DFT results

According to HSE06, intermetallic VCu₃ (Fm3̄m) has a volume per atom of 12.1 Å³/atom. According to PBEsol, intermetallic Mo₂Co₅Rh (Amm2) (+2% biaxial strain in the (010) plane) has a volume per atom of 11.9 Å³/atom. At the PBEsol level, FeSi (P21/c) shows a volume per atom of 10.7 Å³/atom. At the r2SCAN level, La₂FeGaC (lanthanum iron gallium carbide) (P4/mmm) shows a volume per atom of 21.8 Å³/atom. At the PET-OMat-S+D3(BJ) (machine-learned potential) level, C₇H₇BrN₂S (P1̄) shows a volume per atom of 11.5 Å³/atom. When it is measured, the volume is 11.90 Å³/atom (100 K, diffraction). At the PBEsol level, Fr₉Bi₂Sb (francium bismuth antimonide) (Immm) (-2.25% biaxial strain in the (010) plane) shows a volume per atom of 50.4 Å³/atom. At the PET-OMat-S (machine-learned potential) level, Sc₃P₂Bi (P6₃/mmc) (-3% uniaxial strain along [0001]) shows a volume per atom of 20.9 Å³/atom. At the PET-OMat-S+D3(BJ) (machine-learned potential) level, C4H12F4O2Se2Sn2 (P-1) shows a volume per atom of 11.9 Å³/atom. At the vdW-DF3-opt2 level, C15Bi2O15W3 (P-1) (at 0.5 GPa) (remark: doubtful: the cell isn't fully relaxed) shows a volume per atom of 16.1 Å³/atom. As measured, C15Bi2O15W3 (P-1) at ambient pressure has a volume of 17.61 Å³/atom (diffraction). At the r2SCAN level, InN (P42/mnm) (-0.5% biaxial strain in the (001) plane) shows a volume per atom of 16.3 Å³/atom. Experiment gives unstrained InN (P63mc) a volume of 15.39 Å³/atom (diffraction). According to PBEsol, SC16 GaAs (Pa-3) (-1.5% uniaxial strain along [111]) has a volume per atom of 20.6 Å³/atom. When unstrained GaAs (F-43m) is measured, the volume is 22.59 Å³/atom (diffraction). According to r2SCAN, Sr6AlInO2 (Fm-3m) (+1.5% biaxial strain in the (001) plane) has a volume per atom of 28.3 Å³/atom.